CsSbClF3 (I-42m): theory against experiment

Volume. Calculations give 22.78 Å³/atom with r²SCAN+rVV10 and 23.89 Å³/atom with r2SCAN meta-GGA. Measurements give 23.79 Å³/atom (diffraction) and 23.90 Å³/atom (diffraction).

Density. Calculations give 4.22 g/cm³ with r²SCAN+rVV10 and 4.02 g/cm³ with r2SCAN meta-GGA. Experiment gives 3.98 g/cm³ (single crystal).